Simulation summary

In the lab, unstrained BP (F-43m) shows a volume of 11.77 Å³/atom (diffraction). DFT (PBEsol) gives zinc-blende BP [No. 216] (+1.2% biaxial strain in the (001) plane) a volume of 11.8 Å³ per atom.

MACE-MPA-0 (machine-learned potential) gives InN2Y [No. 156] a volume of 17.3 Å³ per atom.

Experiment gives C (P63/mmc) a volume of 8.82 Å³/atom (diffraction). rev-vdW-DF2 predicts that graphite (C) [P63/mmc] has a volume of 8.7 Å³ per atom.

PET-MAD-S 1.6 (machine-learned potential) gives AlCu2Ru [No. 164] a volume of 12.9 Å³ per atom.